Computed values

| Compound | Symmetry | Case | Functional | Remark | Calculated widest gap near the Fermi level [eV] | Calculated gap between filled and empty levels [eV] | Net spin moment of the cell [μB] | Largest spin moment on one atom [μB] | expt. |
|---|---|---|---|---|---|---|---|---|---|
| wolframite-type NiMoO₄ | P2/c | selenium on the molybdenum site, 1-in-4 replacement | HISS | not the ground state | 3.697 | 3.697 | 8 | 1.773 | undoped NiMoO4 (P2/c): band gap 1.7 eV (polycrystal, 295 K, optical reflectance edge) |